rhombohedral aluminum carbide, ε_biax = +4.5% in the (11-20) plane; PBE; cell volume per atom 12 Å3/atom [lab value: unstrained Al4C3 (R-3m): volume 11.42 Å³/atom (diffraction)]
ordered InGa0.5Al0.5Se3 [Cm]; PBE; directional harmonic mean hole mass ⟨1/mh*⟩⁻¹ 0.575 m₀